With v2-sregTM, we obtain for Mn6Co7 (R-3m) (remark: doubtful) an electronic density of states near the Fermi level (within about 0.4 eV) of 1.135 states/eV per atom, a spin polarisation near the Fermi level of -15.55 % and a largest atomic spin magnetic moment of 3.421 μ_B.
Calculations on LaScO2Se (Cmcm) with HSEsol yield a calculated min. direct gap of 3.152 eV.
With HSE12s, we obtain for KHgBr3 (Pm-3m) a bulk modulus K of 28 GPa.
Calculations on Li2Sn3PbTe6 (C2/m) (lattice parameters set to Li2Sn3GeTe6 values) with DFT-r2SCAN yield an average nearest-neighbor distance ⟨dNN⟩ of 2.966 Å and an average Pb-site bond length (6 nearest neighbors) of 3.103 Å.
Calculations on Na9AsTe3 (Pm-3m) with DFT-r2SCAN yield a bulk modulus K of 22 GPa.
Calculations on Ga4AlInN6 (Cmmm) (under uniaxial strain of -0.8% in the [001] direction) with GW (G0W0@r2SCAN) yield a calculated min. direct gap of 2.463 eV.
Calculations on monoclinic gadolinium niobate (+2% strain along the [010] axis, no transverse cell relaxation) with DFT-PBEsol yield a calculated bandgap of 3.24 eV. In experiments on GdNbO4 (C2/c), the optical gap is 4.93 eV (from a fit that allows for excitons, at an unstated temperature, by diffuse reflectance, on a powder).
Calculations on Hf3ZrCN2 (R3m) (+4.5% strain along the [11-20] axis, no transverse cell relaxation) with v2-sregTM yield an electronic density of states near the Fermi level (within about 0.2 eV) of 0.472 states/eV per atom.
With PET-MAD-S 1.6 (machine-learned potential), we obtain for NaSnF2I (P2_1/m) a lowest q = 0 optical phonon frequency ν_opt (minus sign if imaginary) of 25.54 cm-1.
With DFT-HSE06, we obtain for α-PbO (P4/nmm) (+2% uniaxial strain along [100], other dimensions held) a calculated bandgap of 2.03 eV. Experiment gives unstrained PbO (tetragonal, P4/nmm) a band gap of 1.9 eV (indirect).
With DFT-HSE06, we obtain for HfOSe (P4/nmm) (-2.25% biaxial strain in the (110) plane, other dimensions held) a calculated bandgap of 1.36 eV.
Calculations on AgPO3 (silver metaphosphate) (R-3) (lattice parameters set to AgVO3 values) with DFT-HSE06 yield a calculated bandgap of 1.92 eV.
With HSE06+D3(BJ), we obtain for TiSn3S8 (P3m1) a calculated bandgap of 1.44 eV.
Calculations on orthorhombic lanthanum lutetium oxide (-2.4% (100) biaxial strain) with DFT-r2SCAN yield a direction-averaged hole mass mh (harmonic mean) of 1.163 m₀, a ΔE vs. the undeformed cell of 14.47 meV per atom and an average of the two in-plane principal stresses (tension taken as positive) of -6.280 GPa.
With MACE-MPA-0 (machine-learned potential), we obtain for Sc2Pt9Ga (P4/mmm) a volume per atom of 15.9 Å^3/atom.
Calculations on InGaAl5P7 (R3m) (+1% biaxial strain in the (0001) plane) with revPBE0 yield a calculated bandgap of 2.67 eV.
Calculations on ZrTi5AlAs2 (Amm2) with PET-OMAD-S (machine-learned potential) yield a volume per atom of 16.8 Å^3/atom.
With DSH, we obtain for C22H18N2O2S4 (P2_1/c) a calculated min. direct gap of 3.189 eV.
With GFN1-xTB (tight binding), we obtain for Si2GeSn (Pmm2) (+3% (001) biaxial strain) a ΔE vs. the undeformed cell of 11.65 meV per atom and an average of the two in-plane principal stresses (tension taken as positive) of 2.519 GPa.
Calculations on CsVAs2O7 (C2) (+1.5% (010) biaxial strain) with DFT-HSE06 yield a net magnetization of 0.18 μB per atom.
With mBEEF, we obtain for Mg4CoSTe4 (I-4) a net magnetization of 0.30 μB per atom.
Calculations on NbSn3S2Se6 (P2/m) (under uniaxial strain of -1.5% in the [001] direction) with DFT-HSE06 yield a calculated bandgap of 0.00 eV.
With DFT-HSE06, we obtain for tetrataenite (NiFe) (+3.38% shear deformation between [100] and [001]) a net magnetization of 1.80 μB per atom. As measured, unstrained NiFe (alloy, Fm-3m) has a saturation moment per atom of 1.64 μB (magnetic induction).
With r2SCAN+D3(BJ), we obtain for TeO2F2 (P4/mmm) a volume per atom of 17.7 Å^3/atom.